Compound & Symmetry & System & Theory & Remark & Result & experiment \\
\hline
tetragonal O4Sn3Zn & P4mm & - & MACE-MPA-0 (machine-learned potential) & doubtful: it includes the strain energy of another functional's geometry & formation enthalpy -1.34 eV atom⁻¹ & - \\
rhombohedral FeLa2LiO6 & R-3 & (0001)-plane biaxial strain: +2.4%, cell clamped out of plane & r²SCAN & - & average nearest-neighbor distance ⟨d_NN⟩ 2.004 Å; shortest O nearest-neighbour distance 1.864 Å; longest O bond length in the first coordination shell 2.087 Å & - \\
hexagonal CaCuMgS3 & P-62c & - & WC & doubtful: it includes the strain energy of another functional's geometry & energy relative to the ordered P-6 structure 29.23 meV/atom & - \\
monoclinic La2O6S & C2/c & - & GGA-PBE & - & shortest O nearest-neighbour distance 1.485 Å; longest O bond length in the first coordination shell 2.454 Å & - \\
PdPt3SiGe3 & Pm & +1.6% biaxial strain in the (010) plane, other dimensions held & GGA-PBE & - & electronic density of states near the Fermi level (within about 0.2 eV) 0.287 states/eV per atom; E(ε) − E(0) 8.020 meV/atom; average in-plane stress (σ_xx + σ_yy)/2 (tensile > 0) 4.578 GPa & - \\
CsCl-type MnNi & - & biaxially strained by +2% in the (001) plane & MEAM (force field) & - & E(ε) − E(0) -3.713 meV/atom; average in-plane stress (σ_xx + σ_yy)/2 (tensile > 0) -1.322 GPa & - \\
MoS2 & - & sheet, +2.4% biaxial strain in its plane & GGA-PBEsol & without LO-TO splitting & maximum zone-center phonon frequency (no LO-TO splitting) 461 cm⁻¹ & - \\
kesterite Cu2HgS4Sn & - & - & RPBE & - & average volume per atom 23.3 Å^3/atom & - \\
PtPdSe4 & P21/c & - & GGA-PBEsol & - & shortest Se nearest-neighbour distance 2.399 Å; longest Se bond length in the first coordination shell 2.443 Å & - \\
monoclinic Te & C2/m & - & PET-OMat-S (machine-learned potential) & - & average volume per atom 33.6 Å^3/atom & Te (P3121): volume 34.00 Å³/atom (diffraction) \\
hexagonal S4SnW & P-6m2 & - & PBE+D3(BJ) & - & formation enthalpy -0.51 eV atom⁻¹ & - \\
delta′-Al3Li & - & +4.5% [001]/[110] shear strain & GGA-PBEsol & - & electronic density of states near the Fermi level (within about 0.2 eV) 0.322 states/eV per atom; mean carrier speed at the Fermi energy 11.62 10⁵ m/s & - \\
orthorhombic CoFe2 & Fmmm & biaxially strained by +1.5% in the (010) plane & LDA & - & calculated band gap 0.00 eV & - \\
orthorhombic ordered GeSe0.5S0.5 & Pmc21 & - & r²SCAN & - & calculated band gap 1.07 eV & GeSe0.5S0.5 (alloy, Pnma): band gap 1.38 eV (polarised absorption and photoreflectance) \\
tetragonal ordered Sn0.5Ge0.25Si0.25 & P-4m2 & biaxially strained by +1% in the (001) plane & r²SCAN+rVV10 & - & calculated minimum vertical band gap 0.171 eV & - \\
trigonal ordered Hg0.25Zn0.75Te & P3m1 & (11-20)-plane biaxial strain: +3%, cell clamped out of plane & r²SCAN & - & average nearest-neighbor distance ⟨d_NN⟩ 2.730 Å; shortest Zn nearest-neighbour distance 2.711 Å; longest Zn bond length in the first coordination shell 2.745 Å & - \\
monoclinic I2O6S & C2/c & +1.5% [010]/[100] shear strain & PBE+D3(BJ) & - & E(ε) − E(0) 0.461 meV/atom; stress in shear 0.591 GPa & - \\
rhombohedral F5Hg5LiO3 & R3m & - & SevenNet-0 (machine-learned potential) & - & average volume per atom 16.2 Å^3/atom & - \\
trigonal CGa2S & P3m1 & - & GGA-PBE & - & conduction-band effective mass 0.15 mₑ & - \\
monoclinic MnTe3Zn2 & Cm & -1.6% [100] uniaxial strain & GGA-PBE & - & average volume per atom 29.8 Å^3/atom & - \\
rhombohedral AlIn6Sb7 & R3 & - & PW91 & - & calculated band gap 0.00 eV & - \\
cubic Cu4HN & P-43m & - & GGA-PBEsol & - & average volume per atom 10.6 Å^3/atom & - \\
hexagonal As2Ga3P & P63mc & biaxially strained by +0.8% in the (10-10) plane & GGA-PBEsol & - & reciprocal of the direction-averaged inverse hole effective mass 0.119 mₑ; E(ε) − E(0) 1.139 meV/atom; average in-plane stress (σ_xx + σ_yy)/2 (tensile > 0) 1.250 GPa & - \\
trigonal N6Nb3Ta2V & P3m1 & +3% strain along the [1-100] axis, no transverse cell relaxation & GGA-PBEsol & - & calculated band gap 0.00 eV & - \\
MgZnO2 & P3m1 & -1.5% uniaxial strain along [1-100], other dimensions held & GGA-PBE & without LO-TO splitting & maximum zone-center phonon frequency (no LO-TO splitting) 528 cm⁻¹ & - \\
TaW7 & Cmmm & - & GGA-PBEsol & - & softest optical mode frequency at q = 0 (negative if unstable) 48.46 cm⁻¹ & - \\
SnGeO4 & P21/c & - & HSE06@PBE & - & calculated minimum vertical band gap 2.570 eV & - \\
orthorhombic ordered Mg0.25Cd0.25Zn0.5O & Amm2 & biaxially strained by +1.2% in the (001) plane & PBEsol+D3 & - & average volume per atom 13.3 Å^3/atom & - \\
hcp Mg & P63/mmc & - & GGA-PBE & - & average volume per atom 22.9 Å^3/atom & volume 23.24 Å³/atom (diffraction) \\
tetragonal GeNbO8ScSi & I-4m2 & - & HSE & - & calculated band gap 4.67 eV & - \\
rhombohedral ordered Zr0.75Ti0.25N & R-3m & - & LDA & - & average volume per atom 11.0 Å^3/atom & - \\
orthorhombic Cd2S3Sr & Cmmm & - & PET-OMat-S (machine-learned potential) & without LO-TO splitting & maximum zone-center phonon frequency (no LO-TO splitting) 290 cm⁻¹ & - \\